Simulation summary

Q: What does LDA give for PbMgSSe [R3m] (pressurized to 6 GPa)?
A: The computed band-gap energy is 0.00 eV.

Task: estimate the HSE06 result for InCuS₂ [R3̄m].
Answer: E_f -0.53 eV atom⁻¹
In experiments on InCuS2 (I-42d), the formation enthalpy is -222 kJ/mol (give or take 0.034, from 902 to 1,110 K, by Knudsen-cell mass spectrometry).

Task: estimate the GFN1-xTB (tight binding) result for Ga₃AlP₂As₂ [Fmm2] ((100) biaxial strain, ε = +0.5%).
Answer: E_strained − E_unstrained 0.450 meV atom⁻¹ and average in-plane stress (tensile positive) 0.640 GPa

Q: What does r2SCAN give for Be3CdS4 [P-43m] (on the lattice of Be3ZnS4)?
A: The polycrystalline shear modulus in the Voigt-Reuss-Hill approximation is 41.28 GPa, the Young's modulus (Voigt–Reuss–Hill average) is 110.7 GPa, the elastic modulus C11 is 157.9 GPa, the elastic modulus C12 is 94.27 GPa and the elastic modulus C44 is 49.14 GPa.

Task: estimate the r2SCAN result for La2CuSn6 [Amm2] (+1% biaxial strain in the (001) plane).
Answer: d_max from Cu to its first coordination shell 2.641 Å and lattice strain Δd/d_0 of the (001) planes -0.543 %

Task: estimate the vdW-DF2 result for LaHAt2 [R3m] (on the lattice of LaFAt2).
Answer: polycrystalline shear modulus in the Voigt-Reuss-Hill approximation 8.41 GPa, Young's modulus (Voigt–Reuss–Hill average) 21.35 GPa, elastic modulus C11 47.20 GPa, elastic modulus C12 13.80 GPa and elastic modulus C13 4.39 GPa

Q: What does SOGGA give for Ta₄FeP [P4/mcc] ((001) biaxial strain, ε = -1.2%)?
A: The DOS near E_F (about ±0.4 eV) is 0.823 states/eV per atom.

Q: What does PET-OMat-S (machine-learned potential) give for AgTlTe2 [I-42d]?
A: The E_f is -0.14 eV atom⁻¹.
As measured, AgTlTe2 (I-4m2) has a formation enthalpy of -71.51 kJ/mol (298 K, EMF).

Q: What does rev-vdW-DF2 give for C₁₀H₁₀AuN₂Se₈ [P1̄] (remark: doubtful: the cell isn't fully relaxed)?
A: The E_f is 0.16 eV atom⁻¹.

Task: estimate the r2SCAN result for CaCu₃PdZn₂ [Fmm2] ((001) biaxial strain, ε = -0.8%).
Answer: d_max from Pd to its first coordination shell 3.039 Å and lattice strain Δd/d_0 of the (001) planes 0.740 %

Task: estimate the N12 result for Rb₂CaMgSb₂ [I4mm].
Answer: conduction-band effective mass 0.14 m0

Task: estimate the WC result for Sc2GeO5 [C2/c].
Answer: conduction-band effective mass 0.99 m0